LiBeP (P4/nmm), +0.5% biaxial strain in the (001) plane
functional: GGA-PBEsol
average volume per atom: 13.0 Å^3/atom
measured: unstrained LiBeP (P4/nmm): volume = 13.15 Å³/atom (diffraction)

SnGeSi4 (P3m1), +1.5% uniaxial strain along [1-100]
functional: MACE-MPA-0 (machine-learned potential)
average volume per atom: 23.4 Å^3/atom

Hf2TiNbO8 (P2/m)
functional: SevenNet-l3i5 (machine-learned potential)
average volume per atom: 12.1 Å^3/atom

In4Ga3AlN8 (P-4), +2% biaxial strain in the (001) plane
functional: MACE-MPA-0 (machine-learned potential)
average volume per atom: 13.7 Å^3/atom

Ni4GeSi3 (R3), -1% biaxial strain in the (0001) plane
functional: MACE-MPA-0 (machine-learned potential)
average volume per atom: 11.6 Å^3/atom

Hf4AuAgAl6 (C2/m)
functional: GGA-PBEsol
average volume per atom: 17.1 Å^3/atom

β-Bi2Pd, +2.4% biaxial strain in the (001) plane
functional: r2SCAN+rVV10
average volume per atom: 25.0 Å^3/atom
measured: unstrained Bi2Pd (I4/mmm): volume = 24.46 Å³/atom (diffraction)

platinum
functional: GGA-PBE
average volume per atom: 15.6 Å^3/atom
measured: volume = 15.08 Å³/atom (diffraction)

akimotoite (magnesium metasilicate) (R-3), +3% biaxial strain in the (0001) plane
functional: r²SCAN
average volume per atom: 9.2 Å^3/atom
measured: unstrained MgSiO3 (R-3): volume = 8.75 Å³/atom (diffraction)

MgZnO2 (Cm), +1.2% uniaxial strain along [010]
functional: GGA-PBEsol
average volume per atom: 11.9 Å^3/atom

CsSnIBr2 perovskite (P4/mmm), -1% uniaxial strain along [110]
functional: r²SCAN
average volume per atom: 42.6 Å^3/atom

titanium monoaluminide (R-3m)
functional: EAM (force field)
average volume per atom: 16.5 Å^3/atom

Ga2SeS (P-6m2)
functional: PBE+D3
average volume per atom: 23.6 Å^3/atom

RbC8 (Fddd), at 8 GPa
functional: GGA-PBE
average volume per atom: 12.0 Å^3/atom

Al3As2Sb (P3m1), -1.5% biaxial strain in the (11-20) plane
functional: PET-OMat-S+D3(BJ) (machine-learned potential)
average volume per atom: 24.3 Å^3/atom

PbMgSe2 (R-3m)
functional: DFT-LDA
average volume per atom: 23.7 Å^3/atom